{"compound": "rhombohedral Li4AgInSn2", "space_group": "R-3m", "method": "PBEsol", "calculated density [g/cm³]": 5.729, "average nearest-neighbor distance [angstrom]": 2.782, "a-axis length [angstrom]": 4.639, "unit cell dimension c [angstrom]": 22.76, "average of the 14 shortest interatomic distances from the Sn site [angstrom]": 3.031}
{"compound": "trigonal Se", "space_group": "P3121", "method": "PBE", "calculated density [g/cm³]": 4.531, "average nearest-neighbor distance [angstrom]": 2.407, "unit cell dimension c [angstrom]": 5.056, "average of the 2 shortest interatomic distances from the Se site [angstrom]": 2.407, "measured": "density = 4.82 g/cm³ (298 K), a = 4.364, c = 4.959 Å (trigonal (A8))"}
{"compound": "β-strontium disilicide", "method": "PBEsol", "calculated density [g/cm³]": 3.604, "average nearest-neighbor distance [angstrom]": 2.601, "a-axis length [angstrom]": 4.391, "unit cell dimension c [angstrom]": 13.74, "average of the 12 shortest interatomic distances from the Sr site [angstrom]": 3.264, "measured": "density = 3.51 g/cm³ (α-ThSi2 type, high-pressure high-temperature synthesised form, X-ray diffraction), a = 4.438, c = 13.83 Å (α-ThSi2 type)"}
{"compound": "RbNiF3", "space_group": "P63/mmc", "method": "PBE", "calculated density [g/cm³]": 3.990, "average nearest-neighbor distance [angstrom]": 2.235, "a-axis length [angstrom]": 6.064, "unit cell dimension c [angstrom]": 5.258, "average of the 2 shortest interatomic distances from the F site [angstrom]": 2.034, "measured": "RbNiF3 (6H, P63/mmc): density = 4.74 g/cm³ (powder, X-ray density, X-ray diffraction)"}
{"compound": "m-zirconium dioxide", "method": "PBEsol", "calculated density [g/cm³]": 5.866, "average nearest-neighbor distance [angstrom]": 2.082, "a-axis length [angstrom]": 5.128, "unit cell dimension b [angstrom]": 5.212, "unit cell dimension c [angstrom]": 5.295, "angle β between the conventional lattice vectors a and c [degrees]": 99.61, "measured": "density = 5850 kg/m³ (monoclinic baddeleyite, 298 K), a = 5.151, b = 5.212, c = 5.317 Å (high-resolution neutron powder diffraction, on the paper's own axes)"}
{"compound": "tetragonal lithium antimonide", "space_group": "P4/mmm", "method": "PBEsol", "calculated density [g/cm³]": 3.302, "average nearest-neighbor distance [angstrom]": 2.931, "a-axis length [angstrom]": 4.145, "unit cell dimension c [angstrom]": 4.174, "average of the 12 shortest interatomic distances from the Li site [angstrom]": 2.938, "measured": "Li3Sb (phase not stated): density = 3.2 g/cm³ (290 K)"}
{"compound": "trigonal Ni2Ga3", "space_group": "P-3m1", "method": "PBEsol", "calculated density [g/cm³]": 8.027, "average nearest-neighbor distance [angstrom]": 2.417, "a-axis length [angstrom]": 4.006, "unit cell dimension c [angstrom]": 4.860, "mean first-shell distance ⟨R⟩ for the Ga site [angstrom]": 2.606, "measured": "a = 4.05, c = 4.89 Å (D5_13)"}
{"compound": "Rb2AgInCl6 double perovskite", "space_group": "Fm-3m", "system": "-0.5% biaxial strain in the (001) plane", "method": "r2SCAN", "calculated density [g/cm³]": 3.595, "average nearest-neighbor distance [angstrom]": 2.763, "d_min(Rb–first shell) [angstrom]": 3.662, "maximum distance from Rb to its first-shell neighbors [angstrom]": 3.678, "strain perpendicular to the (001) plane [%]": 0.400}
{"compound": "CdHgNi4O8", "space_group": "F-43m", "method": "LDA", "calculated density [g/cm³]": 7.605, "average nearest-neighbor distance [angstrom]": 1.958, "a-axis length [angstrom]": 8.388, "average of the 4 shortest interatomic distances from the Hg site [angstrom]": 2.158}
{"compound": "trigonal Ag9Sn5", "space_group": "P3m1", "method": "PBEsol", "calculated density [g/cm³]": 9.216, "average nearest-neighbor distance [angstrom]": 2.895, "a-axis length [angstrom]": 3.088, "unit cell dimension c [angstrom]": 34.13, "mean first-shell distance ⟨R⟩ for the Sn site [angstrom]": 3.063}
{"compound": "4H-zinc sulphide", "system": "input structure: variant 2 in space group P63mc", "method": "PBEsol", "calculated density [g/cm³]": 4.204, "average nearest-neighbor distance [angstrom]": 2.320, "a-axis length [angstrom]": 3.787, "unit cell dimension c [angstrom]": 12.40, "shortest interatomic distance involving Zn [angstrom]": 2.319, "measured": "a = 3.814, c = 12.46 Å (4H); ZnS (wurtzite, P63mc): density = 4.03 g/cm³"}
{"compound": "cubic palladium monosilicide", "space_group": "Pm-3m", "system": "at a pressure of 1.5 GPa", "method": "PBEsol", "calculated density [g/cm³]": 8.165, "average nearest-neighbor distance [angstrom]": 2.609, "shortest interatomic distance involving Pd [angstrom]": 2.609, "measured": "PdSi (Pnma) at ambient pressure: density = 7.69 g/cm³"}
{"compound": "hexagonal ordered Ba0.5Sr0.5Au5", "space_group": "P6/mmm", "method": "PBEsol", "calculated density [g/cm³]": 14.45}
{"compound": "cubic lithium oxide", "space_group": "Fm-3m", "system": "(001) in-plane biaxial strain of +2.4%", "method": "PBE", "calculated density [g/cm³]": 1.919, "average nearest-neighbor distance [angstrom]": 2.033, "d_min(Li–first shell) [angstrom]": 2.033, "maximum distance from Li to its first-shell neighbors [angstrom]": 2.033, "strain perpendicular to the (001) plane [%]": -0.418, "measured": "unstrained Li2O (Fm-3m): density = 2 g/cm³ (293 K)"}
{"compound": "orthorhombic GeIn2S2Te2", "space_group": "Imm2", "method": "PBE", "calculated density [g/cm³]": 4.945, "average nearest-neighbor distance [angstrom]": 2.644, "a-axis length [angstrom]": 5.265, "unit cell dimension b [angstrom]": 5.750, "unit cell dimension c [angstrom]": 13.79, "mean first-shell distance ⟨R⟩ for the In site [angstrom]": 2.883}
{"compound": "orthorhombic SbB2N3", "space_group": "Fmm2", "method": "rev-vdW-DF2", "calculated density [g/cm³]": 4.598, "average nearest-neighbor distance [angstrom]": 1.556, "a-axis length [angstrom]": 2.697, "unit cell dimension b [angstrom]": 6.214, "unit cell dimension c [angstrom]": 15.98, "average of the 3 shortest interatomic distances from the Sb site [angstrom]": 2.110}